DFT-r2SCAN run on Sn₂OIF in Ama2 finished: average volume per atom = 23.2 Å³ per atom
B3LYP run on GaAlN₂ in P3m1 finished: average volume per atom = 11.1 Å³ per atom
DFT-r2SCAN run on Cs₂CuCdGaS₄ in Ima2 finished: average volume per atom = 26.3 Å³ per atom
DFT-r2SCAN run on TaVMnCo₂NiSb₃ in Cm finished: average volume per atom = 17.0 Å³ per atom
DFT-r2SCAN run on potassium in P6₃/mmc finished: average volume per atom = 76.8 Å³ per atom; vs experiment: K (Im-3m): volume = 75.62 Å³/atom (diffraction)
DFT-r2SCAN run on BaEr₂PtO₅ in Pnma finished: average volume per atom = 14.2 Å³ per atom
DFT-r2SCAN run on NaY₃Se₄ in Pm3̄m finished: average volume per atom = 24.0 Å³ per atom
DFT-r2SCAN run on NbCoSn half-Heusler finished: average volume per atom = 17.4 Å³ per atom; vs experiment: volume = 17.57 Å³/atom (diffraction)
DFT-r2SCAN run on AgBi₅S₈ in C2/m finished: average volume per atom = 25.6 Å³ per atom
r2SCAN+rVV10 run on CsInO in P3₁21 finished: average volume per atom = 30.4 Å³ per atom
DFT-r2SCAN run on ScGa2Ge in P4/mmm finished: average volume per atom = 17.4 Å³ per atom
r2SCAN+rVV10 run on Y₅GeTe₄ in I4/m finished: average volume per atom = 28.3 Å³ per atom
r2SCAN+rVV10 run on HfTi₂B₆ in P6/mmm finished: average volume per atom = 9.0 Å³ per atom
DFT-r2SCAN run on LaSiO in P3̄m1 finished: average volume per atom = 20.1 Å³ per atom
r2SCAN+rVV10 run on half-Heusler ZrNiGe in F-43m finished: average volume per atom = 16.6 Å³ per atom
r2SCAN+U run on BaCu₃O₄ in Cmmm finished: average volume per atom = 15.0 Å³ per atom; vs experiment: volume = 14.97 Å³/atom (diffraction)
rev-vdW-DF2 run on Li₂Pd in R3̄m finished: average volume per atom = 15.3 Å³ per atom; vs experiment: Li2Pd (P6/mmm): volume = 14.02 Å³/atom (diffraction)
r2SCAN+rVV10 run on RbSnH₃ in R3m finished: average volume per atom = 20.3 Å³ per atom
r2SCAN+U run on V2Mo2O11 in C2/m finished: average volume per atom = 13.5 Å³ per atom
r2SCAN+rVV10 run on Li₂Ge₂S₅ in Pmm2 finished: average volume per atom = 20.9 Å³ per atom
DFT-r2SCAN run on Tl₂Ba₂Mg₁₁Sb₂F₃₄ in P1̄ finished: average volume per atom = 13.0 Å³ per atom
DFT-r2SCAN run on RaPb2 in P-3m1 finished: average volume per atom = 40.5 Å³ per atom
DFT-r2SCAN run on face-centered cubic cadmium finished: average volume per atom = 21.7 Å³ per atom; vs experiment: Cd (P63/mmc): volume = 21.59 Å³/atom (diffraction)
r2SCAN+D4 run on tantalum hemicarbide in R3̄m finished: average volume per atom = 13.9 Å³ per atom; vs experiment: Ta2C (P-3m1): volume = 13.77 Å³/atom (293 K, diffraction)
r2SCAN+D4 run on Bi₂CdI₂ in R3̄m finished: average volume per atom = 38.2 Å³ per atom
r2SCAN+U run on Ti₈O₁₃ in R3̄ finished: average volume per atom = 12.1 Å³ per atom
r2SCAN+rVV10 run on CdSbAs in I2₁2₁2₁ finished: average volume per atom = 27.6 Å³ per atom
DFT-r2SCAN run on MgBeSiO₄ in P2₁/c, non-spin-polarized finished: average volume per atom = 9.8 Å³ per atom
DFT-r2SCAN run on HgIn in I4₁md finished: average volume per atom = 26.1 Å³ per atom; vs experiment: HgIn (R-3m): volume = 24.34 Å³/atom (diffraction)
DFT-r2SCAN run on 3C-silicon carbide finished: average volume per atom = 10.3 Å³ per atom; vs experiment: volume = 10.35 Å³/atom (diffraction)
DFT-r2SCAN run on BaFe₂Se₃ in Pmc2₁ finished: average volume per atom = 25.4 Å³ per atom; vs experiment: BaFe2Se3 (Pnma): volume = 25.21 Å³/atom (300 K, diffraction)
r2SCAN+rVV10 run on Pt3Pb2Sb in Cmcm finished: average volume per atom = 21.6 Å³ per atom